DFT results

- Hf<sub>4</sub>Sr<sub>2</sub>PbBaO<sub>12</sub> (No. 139), P = 10 GPa: PET-MAD-S 1.6+D3(BJ) (machine-learned potential) V/N 13.3 Å3/atom
- PbSi<sub>3</sub>C<sub>2</sub>Ge<sub>2</sub> (No. 25): GGA-PBEsol V/N 17.8 Å3/atom
- GaBNSb (No. 187): PBE+D3(BJ) shear modulus (VRH average) 36.08 GPa, E<sub>VRH</sub> 91.27 GPa, C<sub>11</sub> 300.4 GPa, C<sub>12</sub> 127.8 GPa, C<sub>13</sub> 9.09 GPa, C<sub>33</sub> 28.67 GPa
- Cd2SnO4 (Pbam): RPBE (remark: doubtful) hole eff. mass (directional harmonic avg.) 2.646 m_e
- ordered Hf<sub>0.25</sub>Zr<sub>0.75</sub>N (No. 123): rSCAN (remark: doubtful: it includes the strain energy of another functional's geometry) heat of formation -2.00 eV/atom
- ordered Hf<sub>0.75</sub>Ti<sub>0.25</sub>N (No. 166): vdW-DF-cx V/N 11.1 Å3/atom
- epsilon-FeSi: HSE (remark: doubtful: the step to a band edge, which was taken from another method's bands, may not hold here) calculated minimum direct band gap 1.421 eV [experiment: smallest direct gap = 0.07 eV (cubic FeSi (B20), single crystal, 7 K, spectroscopic ellipsometry)]
- AgZnPt<sub>2</sub> (No. 123), -2% (001) biaxial strain: GGA-PBE mean in-plane stress σ<sub>∥</sub> (positive = tensile) -3.718 GPa
- ordered In<sub>2</sub>S<sub>1.5</sub>Se<sub>1.5</sub> (No. 10), (001) in-plane biaxial strain of +3%, no out-of-plane cell relaxation: PBE+D3(BJ) strain energy per atom 17.28 meV atom⁻¹, mean in-plane stress σ<sub>∥</sub> (positive = tensile) 3.588 GPa
- Au<sub>2</sub>Rb<sub>5</sub>CsGe<sub>8</sub> (No. 25), -1.6% (001) biaxial strain: SevenNet-l3i5+D3(BJ) (machine-learned potential) strain energy per atom 1.331 meV atom⁻¹, mean in-plane stress σ<sub>∥</sub> (positive = tensile) -0.430 GPa
- MoW<sub>2</sub>O<sub>9</sub> (No. 164), uniaxial strain ∥ [0001]: -0.8%: HSE06@PBE calculated minimum direct band gap 2.157 eV
- TiMg<sub>2</sub>GeO<sub>6</sub> (No. 146), under uniaxial strain of +1.6% in the [0001] direction, other dimensions fixed: GGA-PBEsol electron effective mass m* 1.33 m_e
- AuCoMg (No. 38), P = 10 GPa: GGA-PBE V/N 14.5 Å3/atom
- NiSb (No. 225): LAK average DOS within approximately ±0.2 eV of the Fermi level 0.630 states/eV per atom, Fermi-surface average of v<sub>F</sub> 9.095 10⁵ m/s
- L11 PdPt, -1% (0001) biaxial strain: GGA-PBE V/N 15.3 Å3/atom
- Nb<sub>4</sub>Ta<sub>3</sub>N<sub>7</sub> (No. 139), I4/mmm-ordered, unlike-pair fraction 38%: PET-OMat-S (machine-learned potential) total energy minus that of the I4/mmm configuration in which 57% of pairs are unlike 8.421 meV atom⁻¹
- InAuO<sub>2</sub> (No. 166): PET-MAD-S 1.6 (machine-learned potential) V/N 14.8 Å3/atom
- TiSSe (No. 160): optB88-vdW (remark: doubtful) average DOS within approximately ±0.2 eV of the Fermi level 0.291 states/eV per atom
- Al<sub>2</sub>InBP<sub>4</sub> (No. 156), uniaxial strain ∥ [0001]: +1.5%: r²SCAN (remark: without LO-TO splitting) highest Γ-point phonon frequency 680 1/cm
- Ag<sub>8</sub>YRb (No. 12): PET-OMAD-S (machine-learned potential) shear modulus (VRH average) 15.63 GPa, E<sub>VRH</sub> 43.01 GPa
- GeSi3 (Pmn21), +1.5% biaxial strain in the (001) plane: DFT-LDA (remark: without LO-TO splitting) highest Γ-point phonon frequency 487 1/cm [experiment: Si0.75Ge0.25 (diamond-type random alloy, Fd-3m): highest zone-centre phonon = 502 cm⁻¹ (film, 300 K, Raman scattering)]
- PtIrGeSi (No. 6), (010) in-plane biaxial strain of +1%, no out-of-plane cell relaxation: GGA-PBE average DOS within approximately ±0.2 eV of the Fermi level 0.171 states/eV per atom, strain energy per atom 3.759 meV atom⁻¹, mean in-plane stress σ<sub>∥</sub> (positive = tensile) 3.920 GPa
- Ni<sub>9</sub>PtFe<sub>2</sub> (No. 123): r²SCAN (remark: doubtful: it includes the strain energy of another functional's geometry) heat of formation -0.10 eV/atom
- ordered Mg<sub>0.25</sub>Zn<sub>0.75</sub>S (No. 221), P = 5 GPa: DFT-LDA V/N 15.3 Å3/atom
- A15 GaNb<sub>3</sub> (No. 223), under uniaxial strain of +3% in the [001] direction, other dimensions fixed: GGA-PBE mean nearest-neighbour (NN) spacing 2.659 Å, shortest Ga–neighbor distance in the first coordination shell 2.906 Å, maximum first-shell Ga–neighbour separation r<sub>max</sub> 2.951 Å
- W2SSe3 (P3m1): PBE0 calculated minimum direct band gap 2.484 eV
- CdHgSeTe (No. 38): PET-OMat-S (machine-learned potential) shear modulus (VRH average) 14.54 GPa, E<sub>VRH</sub> 38.93 GPa, Poisson's ratio (Voigt–Reuss–Hill average) 0.339, longitudinal sound speed in the polycrystalline material 2.828 km/s, speed of sound (shear waves, polycrystal) 1.396 km/s, θ<sub>D</sub> from the mean sound velocity 152.0 K
- ZrCu (No. 221), +1% (111) biaxial strain: GGA-PBEsol Fermi-surface average of v<sub>F</sub> 2.933 10⁵ m/s, strain energy per atom 1.931 meV atom⁻¹, mean in-plane stress σ<sub>∥</sub> (positive = tensile) 1.956 GPa
- MoTaS<sub>4</sub>, two-dimensional crystal, +1% in-plane uniaxial strain perpendicular to the shortest lattice vector: GGA-PBEsol in-plane transverse strain -0.253 %
- MoFeBa<sub>2</sub>Se<sub>6</sub> (No. 87): DFT-LDA (remark: doubtful) average DOS within approximately ±0.2 eV of the Fermi level 0.601 states/eV per atom, electron spin polarization in an energy window around E<sub>F</sub> -64.05 %, largest on-site spin moment 2.358 μB
- stannite Cu2MnSnS4 (I-42m), +1.5% biaxial strain in the (001) plane, other dimensions held: GGA-PBEsol average DOS within approximately ±0.2 eV of the Fermi level 0.155 states/eV per atom, electron spin polarization in an energy window around E<sub>F</sub> 26.14 %, largest on-site spin moment 3.848 μB, mean in-plane stress σ<sub>∥</sub> (positive = tensile) 2.302 GPa [experiment: unstrained Cu2MnSnS4 (I-42m): ordered moment = 4.28 μB (single crystal, for Mn, 2 K, single-crystal neutron diffraction)]
- NiCo<sub>2</sub>Si<sub>6</sub> (No. 139), (001) in-plane biaxial strain of +2%, no out-of-plane cell relaxation: GGA-PBEsol average DOS within approximately ±0.2 eV of the Fermi level 0.262 states/eV per atom, strain energy per atom 12.07 meV atom⁻¹, mean in-plane stress σ<sub>∥</sub> (positive = tensile) 7.371 GPa